DFT results

- tungsten diselenide (space group P6̄m2, #187), at 4 GPa: HSE06+D3 calculated E_g^dir 2.301 eV, reciprocal of the direction-averaged inverse hole effective mass 0.933 mₑ [experimental value: WSe2 (1H monolayer, P63/mmc): hole mass 0.4 m_e (monolayer, doped, scanning SET compressibility); WSe2 (2H, P63/mmc) at ambient pressure: smallest direct gap 1.73 eV]
- CsCl-type ErZn: r²SCAN average volume per atom 21.8 Å³/atom
- Ta₇Cr (space group R3̄m, #166): SevenNet-l3i5 (machine-learned potential) C44 31.95 GPa, Poisson's ratio ν_H in the Hill approximation 0.431, polycrystalline longitudinal sound velocity 3.913 km s⁻¹, aggregate shear-wave velocity V_S 1.364 km s⁻¹, θ_D from the mean sound velocity 177.6 K
- LaCoAs₂ (space group P4/nmm, #129): MACE-MPA-0 (machine-learned potential) (remark: without LO-TO splitting) ω_max(Γ) 256 cm^-1